- L12 Ag3Au in Pm-3m, (111) surface, 9.4 Å film: PBEsol surface energy γ 0.98 J/m2
- diamond cubic Si in Fd-3m, (111) surface, 9.5 Å film, hydrogen-capped: HSE06 valence band maximum below the vacuum level 5.23 eV
- 2H-tungsten disulfide in No. 194, two-dimensional structure, 4-layer: rev-vdW-DF2 theoretical bandgap energy 1.12 eV; vs experiment: WS2 (2H, P63/mmc): optical gap 1.99 eV (monolayer, film, photoluminescence)
- Zn10S6TeSe3 in P1: PBEsol formation energy per atom -0.72 eV atom⁻¹
- (010) oP10-iron tetraboride surface, 7.9 Å thick film: LDA (remark: doubtful) electron work function 5.96 eV
- GeSi3O8 in No. 65, neutral O monovacancy (site 2 of 3), 24-atom simulation cell, with respect to the elemental phases: MACE-MPA-0 (machine-learned potential) defect formation enthalpy ΔHf 6.99 eV
- (100) PtIrSi2 surface in No. 31, 5.3 Å thick film: PBEsol electron work function 4.93 eV
- CeRuPO in P4/nmm, (100) surface, 6.0 Å film: PBE surface energy γ 1.54 J/m2
- Cd4S2SeTe in Pm, neutral Se-on-Te antisite, 32-atom cell: r²SCAN average outward breathing displacement of the defect's nearest neighbours -0.135 angstrom, largest displacement magnitude among host-lattice atoms 0.138 angstrom
- GaSc3N4 in No. 166, O-on-N substitution (next to 3 Ga and 3 Sc), 1 of 16 replaced: r²SCAN a 3.140 angstrom, c lattice constant 30.51 angstrom, avg. dopant–NN distance (6 neighbors) 2.255 angstrom, change in average atomic volume -0.107 %
- Sc4InAlGa2N8 in P2/m: PET-OMAD-S (machine-learned potential) (remark: doubtful: the cell and its end members may not have kept one structure) mixing enthalpy with respect to P2/m Sc4InAl3N8 and P2/m Sc4InGa3N8 1.387 meV/atom
- (010) aluminum selenide surface in No. 9, 13.4 Å thick film: SCAN electron affinity χ 3.93 eV
- (100) Ga2Ta3 surface in No. 127, 6.9 Å thick film: PET-MAD-S 1.6 (machine-learned potential) surface energy γ 2.94 J/m2
- MoWS4 in No. 8: r2SCAN+D3(BJ) formation energy per atom -1.02 eV atom⁻¹
- calcium magnesium nitride in No. 164: PBE a 3.555 angstrom, c lattice constant 6.117 angstrom, D_calc 2.894 g/cm^3, mean distance to the closest neighbouring atom 2.228 angstrom, average distance between N and its 4 nearest neighbours 2.172 angstrom; vs experiment: a = 3.54, c = 6.091 Å
- NiPtFe2 in No. 47: EAM (force field) (remark: without LO-TO splitting) highest optical phonon frequency at Γ 280 cm^-1
- thallium(I) iodide in No. 63, two-dimensional structure, 3-layer: HSE06@PBE theoretical min. direct gap 2.757 eV; vs experiment: bulk TlI (Cmcm): band gap 2.79 eV
- (001) face-centered cubic titanium surface, 12.2 Å thick film: r²SCAN (remark: doubtful: it includes the strain energy of another functional's geometry) surface energy γ 1.77 J/m2; vs experiment: Ti (P63/mmc): mean surface energy 1.7 J/m²
- Hf2TiC3 in I4/mmm, (001) surface, 13.5 Å film: PBEsol DOS near EF (about ±0.2 eV) 0.160 states/eV per atom
- KO3Br in R3m: PBEsol a 5.924 angstrom, c lattice constant 8.278 angstrom, D_calc 3.307 g/cm^3, mean distance to the closest neighbouring atom 1.908 angstrom, minimum atomic pair distance r_min 1.675 angstrom; vs experiment: a = 6.011, c = 8.152 Å, density 3.24 g/cm³
- (10-10) lanthanum yttrium oxide surface in No. 155, 5.2 Å thick film: r2SCAN+D3(BJ)-ATM valence band maximum below the vacuum level 4.20 eV
- (100) PdCs2I6 surface in No. 139, 4.6 Å thick film: PBE valence band maximum below the vacuum level 5.71 eV
- NiCoFe2 in No. 63: r²SCAN magnetization M 2.09 Bohr magnetons per atom
- (111) antifluorite magnesium stannide surface, 11.7 Å thick film: PBEsol surface energy γ 0.51 J/m2